DFT (r2SCAN) run on Nb3Mo2Ru (space group Cmmm) finished: average volume per atom = 16.4 Å³ per atom
DFT (PBEsol) run on Ca3SnPb2Hg3O6Cl6 (space group Cm) finished: average volume per atom = 20.2 Å³ per atom
hybrid DFT (HSE06) run on MoIr2Rh4Ga (space group P4/mmm) finished: average volume per atom = 13.8 Å³ per atom
MACE-MPA-0 (machine-learned potential) run on MnPd4CuNi3 (space group Fmm2) finished: average volume per atom = 13.5 Å³ per atom
PET-OMat-S+D3(BJ) (machine-learned potential) run on CdHg6SeTeS5 (space group Cm) finished: average volume per atom = 27.5 Å³ per atom
SevenNet-l3i5 (machine-learned potential) run on NbMo2Al12 (space group Cm) finished: average volume per atom = 16.4 Å³ per atom
r2SCAN+D3(BJ) run on ordered Hf0.5Zr0.5S0.5Se1.5 (space group Cm) finished: average volume per atom = 24.6 Å³ per atom
DFT (PBEsol) run on Sc2Mn3Cd4 (space group Fmmm) (remark: doubtful: it relaxed to a cell whose proportions differ from the given one's by over 8%) finished: average volume per atom = 17.3 Å³ per atom
DFT (r2SCAN) run on CaTiIr2Ge (space group I-4m2) finished: average volume per atom = 18.5 Å³ per atom
DFT (r2SCAN) run on V5FeC2 (space group Pmn21) finished: average volume per atom = 10.5 Å³ per atom
DFT (PBEsol) run on Rh2Sn (space group Pnma) finished: average volume per atom = 15.5 Å³ per atom [observed: volume 15.94 Å³/atom (diffraction)]
PET-OMat-S (machine-learned potential) run on LiNd2O3H (space group Immm) finished: average volume per atom = 11.8 Å³ per atom
DFT (r2SCAN) run on SiSn (space group Pnnm) finished: average volume per atom = 27.1 Å³ per atom
SevenNet-l3i5 (machine-learned potential) run on CaYCu2Ga4 (space group Amm2) finished: average volume per atom = 18.2 Å³ per atom
DFT (r2SCAN) run on RuCu8 (space group I4/mmm) finished: average volume per atom = 11.8 Å³ per atom
SOGGA run on W2PdPt5 (space group C222) finished: average volume per atom = 14.8 Å³ per atom
DFT (PBEsol) run on Ti3Ni2Al (space group P4/mmm) finished: average volume per atom = 14.0 Å³ per atom
PET-OMAD-S (machine-learned potential) run on Ti2Ag2Cu2AlGa (space group P-4m2) finished: average volume per atom = 14.7 Å³ per atom
PET-OMat-S (machine-learned potential) run on AlBiS2 (space group P2/c) finished: average volume per atom = 22.4 Å³ per atom
EAM (force field) run on Ag2Al3 (space group P-3m1) finished: average volume per atom = 19.3 Å³ per atom
PET-OMat-S (machine-learned potential) run on YGeS (space group I4/mmm) finished: average volume per atom = 21.1 Å³ per atom
HISS run on TaIr2RuSi2 (space group I4mm) finished: average volume per atom = 13.4 Å³ per atom
DFT (PBEsol) run on Cs2HfCl4Br2 (space group C2/m) finished: average volume per atom = 31.8 Å³ per atom
MEAM (force field) run on Cr8Co (space group C2/m) finished: average volume per atom = 11.7 Å³ per atom